DFT results

We ran r2SCAN+rVV10 on Pb2FeC6N6 [P-3, no. 147] and found that its volume is 15.4 Å³/atom. We ran HSE06 on intermetallic MgYAu2 [P4/mmm, no. 123] and found that its elastic constant C33 is 123.7 GPa, its elastic constant C44 is 34.78 GPa, its Poisson's ratio (Hill average) is 0.320, its longitudinal speed of sound in a polycrystal is 3.494 km/s, its transverse speed of sound in a polycrystal is 1.798 km/s and its elastic Debye temperature is 218.7 K. When Cu substituting for Co (site 4 of 7) in Co7Pd2Ni [P3m1] (3.57% Cu) is calculated with vdW-DF, the density of states within about 0.4 eV of the Fermi level is 0.983 states/eV per atom, the spin polarisation near the Fermi level is -63.93 %, the net spin moment of the cell is 50.15 μB and the largest spin moment on one atom is 1.744 μB. When Sn substituting for Nb in NbS [P3m1] (1 in 18) is calculated with r2SCAN, the lattice constant a is 3.320 Å, the lattice constant c is 3.356 Å, the mean distance from the doped site to its 6 nearest neighbours is 2.666 Å and the change in volume per atom is 2.483 %. When an intermetallic BaNiSn2(11-20) slab [R-3m, no. 166] (6.5 Å thick film) is calculated with r2SCAN+rVV10, the calculated band gap is 0.00 eV. We ran PET-OMat-S (machine-learned potential) on intermetallic MgLa3Al2 [P-3m1, no. 164] and found that its lowest optical phonon at the zone centre (negative if imaginary) is 50.45 cm⁻¹. When the (111) surface of rhodium oxide (RhO2) [Pa-3, no. 205] (8.3 Å thick film) is calculated with HSE06, the work function is 7.09 eV. When barium magnesium bismuth fluoride (BaMgBiF) [P4/nmm, no. 129] is calculated with TM (remark: doubtful: it includes the strain energy of another functional's geometry), the formation energy is -1.94 eV/atom. When SrSiV2O8 [P-3, no. 147] is calculated with WC, the formation energy is -2.61 eV/atom. We ran vdW-DF-cx on an intermetallic La5Ag4(010) slab [C2/m, no. 12] (8.0 Å thick film) and found that its density of states within about 0.2 eV of the Fermi level is 1.185 states/eV per atom. We ran PBEsol on a neutral interstitial H atom in intermetallic TiTaMo2 [P4mm, no. 99] (32-atom cell, chemical potentials of the pure elements) and found that its formation energy is -0.59 eV. When tantalum niobium tungsten silicide (Ta2NbWSi8) [P2/m, no. 10] is calculated with r2SCAN, the lattice constant a is 6.536 Å, the lattice constant b is 3.244 Å and the lattice constant c is 8.698 Å. We ran r2SCAN+SOC on Sn4S3SeTe4 [Cm] and found that its density of states within about 0.4 eV of the Fermi level is 0.268 states/eV per atom. We ran PET-MAD-S 1.6 (machine-learned potential) on B on the C site in TlHf2C MAX phase (substituted fraction x = 1/8) and found that its substitution energy is 1.09 eV. We ran MN15-L on SrAlSi2 [P-3m1] and found that its density of states within about 0.4 eV of the Fermi level is 0.168 states/eV per atom. We ran r2SCAN on the (001) surface of yttrium germanide (Y2Ge3) [Immm, no. 71] (8.3 Å thick film) and found that its mean distance to the nearest neighbour is 2.829 Å, its distance between the film's outermost nuclei is 7.484 Å and its shortest distance between two atoms is 2.735 Å. We ran optB88-vdW on a neutral Al vacancy (site 3 of 3) in intermetallic Cu2GaAl3 [P-4m2, no. 115] (48-atom cell, chemical potentials of the pure elements) (remark: doubtful: it includes the strain energy of another functional's geometry) and found that its formation energy is 1.69 eV. When the (001) surface of scandium indium oxide (Sc4In2O) [I4/mmm, no. 139] (15.1 Å thick film) is calculated with vdW-DF (remark: doubtful), the work function is 3.08 eV. We ran SevenNet-0 (machine-learned potential) on As on the Se site (site 2 of 2) in Mo4SSe2Te5 [Cm, no. 8] (substituted fraction x = 1/4) (remark: doubtful: it includes the strain energy of another functional's geometry) and found that its substitution energy is 0.83 eV. When the (100) surface of cesium lead bromide (Cs2PbBr4) [C2/m, no. 12] (12.5 Å thick film) is calculated with HISS+SOC, the calculated smallest direct gap is 3.852 eV. We ran r2SCAN on an intermetallic Hf2In4Ga(100) slab [P4/mbm, no. 127] (15.0 Å thick film) and found that its work function is 3.91 eV. We ran r2SCAN on a neutral C-on-Si antisite (site 1 of 6) in GeSi6C6Sn [Cm] (28-atom cell) and found that its mean outward shift of the defect site's first shell of neighbours is -0.204 Å and its largest shift of a host atom is 0.232 Å. We ran MACE-MPA-0 (machine-learned potential) on Ru4IrCo9 [P3m1] and found that its formation energy is 0.11 eV/atom. When intermetallic CaMg14Hf [P-6m2, no. 187] is calculated with r2SCAN, the lattice constant a is 6.496 Å and the lattice constant c is 10.28 Å. We ran LDA on a free-standing 2D crystal of LaH2Cl [R-3m, no. 166] (3 ML) and found that its electron affinity is 4.21 eV. When C on the N site (site 3 of 5) in yttrium scandium nitride (YSc7N8) [P4/mmm, no. 123] (12.5% C substitution) is calculated with vdW-DF2 (remark: doubtful), the net spin moment of the cell is 0.138 μB and the largest spin moment on one atom is 0.038 μB. We ran HSE06 on antiperovskite Mn4N [Pm-3m] and found that its largest spin moment on one atom is 4.154 μB. When it is measured, the ordered moment is 0.9 μB (for Mn, face-centre Mn site, antiparallel to corner Mn). We ran HSE06 on Ge on the Si site in calcium ruthenium platinum silicide (CaRuPtSi2) [I-4m2, no. 119] (substituted fraction x = 1/10) (remark: doubtful: it includes the strain energy of another functional's geometry) and found that its substitution energy is 0.50 eV. When the (001) surface of EuI2 [Pnma] (8.2 Å film) is calculated with r2SCAN, the surface energy is 0.43 J/m2. When La6PS5 [C2/m, no. 12] is calculated with r2SCAN, the density of states within about 0.4 eV of the Fermi level is 0.476 states/eV per atom. We ran PBEsol on intermetallic Sc3Pd2Al3Ga [P-6, no. 174] and found that its formation energy is -0.82 eV/atom. When Nb substituting for In in wurtzite InP [P63mc] (1 in 18) is calculated with r2SCAN+rVV10, the calculated widest gap near the Fermi level is 0.532 eV and the calculated gap between filled and empty levels is 0.532 eV. When InP (P63mc) is measured, the band gap is 1.42 eV (nanostructure, 300 K, photoluminescence).